First-principles data

r2SCAN gives a random alloy of Y0.5Ca0.5B6 (space group Pm-3m) a volume per atom of 10 Å³/atom. r²SCAN+rVV10 gives Ag2SnSeS2 (space group #36) a volume per atom of 25 Å³/atom. r2SCAN gives YNiSn intermetallic (space group #62) a volume per atom of 20 Å³/atom. In the lab, it shows a volume of 20.30 Å³/atom (diffraction). r²SCAN+U predicts that nickel manganese scandium oxide (NiMnSc2O6) (space group #14) has a volume per atom of 10 Å³/atom. r2SCAN gives TiTaC2 (space group P4/mmm) a volume per atom of 11 Å³/atom. r2SCAN gives a random substitutional alloy of Zr0.381Sn0.619O2 (space group #136) a volume per atom of 12 Å³/atom. r2SCAN predicts that triclinic CaSi2O5 has a volume per atom of 10 Å³/atom. Measurements on CaSi2O5 (C2/c) find a volume of 10.00 Å³/atom (diffraction). r²SCAN+rVV10 gives a random substitutional alloy of Sc0.5Pb0.5S (space group #225) (remark: The cell didn't keep the structure that is given, since its atoms moved up to 1.8 Å from their sites and it was strained by 10%, so its values are those of a distorted form) a volume per atom of 24 Å³/atom. r2SCAN gives LaNiO3 (space group Pnma) a volume per atom of 11 Å³/atom. When LaNiO3 (R-3c) is measured, the volume is 11.25 Å³/atom (diffraction). r2SCAN gives calcium palladium fluoride (CaPdF6) (space group #148) a volume per atom of 14 Å³/atom. As measured, CaPdF6 (R-3) has a volume of 14.18 Å³/atom (diffraction). r2SCAN predicts that Ge2ON2 (space group #36) has a volume per atom of 14 Å³/atom. Measurements on it find a volume of 13.68 Å³/atom (diffraction). r2SCAN predicts that barium vanadium oxide (BaV6O11) (space group #194) has a volume per atom of 11 Å³/atom. r²SCAN+rVV10 gives thallium bismuth tin sulfide (TlBiSnS3) (space group #11) a volume per atom of 26 Å³/atom. r²SCAN+rVV10 gives GaPoBr (space group P21/c) a volume per atom of 33 Å³/atom. r2SCAN predicts that Y2GeO5 (space group C2/c) has a volume per atom of 14 Å³/atom. In experiments on it, the volume is 14.09 Å³/atom (300 K, diffraction). r²SCAN+rVV10 gives BaSrCuGa intermetallic (space group #160) a volume per atom of 35 Å³/atom. r²SCAN+rVV10 predicts that a random substitutional alloy of Sb0.208Bi1.792S3 (space group #62) has a volume per atom of 25 Å³/atom. r²SCAN+rVV10 gives AgScP2S6 (space group #163) a volume per atom of 21 Å³/atom. When it is measured, the volume is 21.28 Å³/atom (diffraction). r2SCAN predicts that strontium bismuth oxide (SrBiO3) (space group #14) has a volume per atom of 15 Å³/atom. Experimentally, it has a volume of 15.38 Å³/atom (diffraction). r²SCAN+rVV10 gives tungsten molybdenum sulfide (WMoS4) (space group #187) a volume per atom of 18 Å³/atom. r²SCAN+U+rVV10 gives Mn4SiO4(TeO3)Cl2 (space group P21/m) a volume per atom of 15 Å³/atom. As measured, it has a volume of 14.83 Å³/atom (293 K, diffraction). r2SCAN predicts that Hf2Ti2N3 (space group C2/m) has a volume per atom of 12 Å³/atom. r²SCAN+rVV10 predicts that strontium nitride (Sr2N) (space group #166) has a volume per atom of 29 Å³/atom. r2SCAN gives ZrRu3C (space group Pm-3m) a volume per atom of 14 Å³/atom. r2SCAN predicts that a random substitutional alloy of Ti0.5Sc0.5Pd2In (space group #225) has a volume per atom of 17 Å³/atom. r2SCAN gives a random substitutional alloy of Al0.5V0.5B2 (space group #191) a volume per atom of 8 Å³/atom. r2SCAN gives a random substitutional alloy of LuAgAu3 (space group #87) a volume per atom of 19 Å³/atom. r²SCAN+rVV10 gives a random substitutional alloy of Hf0.25Mo0.75Se2 (space group #160) a volume per atom of 21 Å³/atom. r²SCAN+U predicts that a random alloy of Ni1.5Mn1.5V2O8 (space group Cmce) has a volume per atom of 11 Å³/atom. r2SCAN predicts that a random substitutional alloy of Bi0.2La1.8Sn2O7 (space group #227) (remark: The cell didn't keep the structure that is given, since the atoms of one kind of site moved 0.08 Å together, so its values are those of a distorted form) has a volume per atom of 14 Å³/atom. r2SCAN predicts that barium iron platinum oxide (Ba3Fe2PtO9) (space group #186) has a volume per atom of 13 Å³/atom. r2SCAN predicts that a random substitutional alloy of Sc0.067In0.933N (space group #186) has a volume per atom of 16 Å³/atom.